{"formula": "PtAs2", "sg": "P-3m1", "case": "(10-11) surface, 10.5 Å film", "xc": "PBE", "surface energy [J m-2]": 0.48}
{"formula": "orthorhombic MgSiN2", "case": "neutral Si-site vacancy (V_Si), 32-atom cell", "xc": "PBE0+D4", "calculated largest gap near EF [eV]": 2.556, "calculated gap between the highest occupied and lowest unoccupied levels [eV]": 2.036, "total spin moment ms of the cell [Bohr magnetons]": 4, "maximum local spin moment [Bohr magnetons]": 0.555, "measured": "undoped MgSiN2 (wurtzite-type superstructure, orthorhombic, Pna21): band gap = 5.6 eV (powder, X-ray absorption and emission spectroscopy)"}
{"formula": "Cu3Au-type MnNi3", "case": "Al replacing Ni (Al_Ni), 8.33% Al", "xc": "PBEsol", "total spin moment ms of the cell [Bohr magnetons]": 17.13, "maximum local spin moment [Bohr magnetons]": 3.132}
{"formula": "β-W-type Nb3In", "xc": "PBE", "DOS near EF (about ±0.4 eV) [states/eV per atom]": 1.299}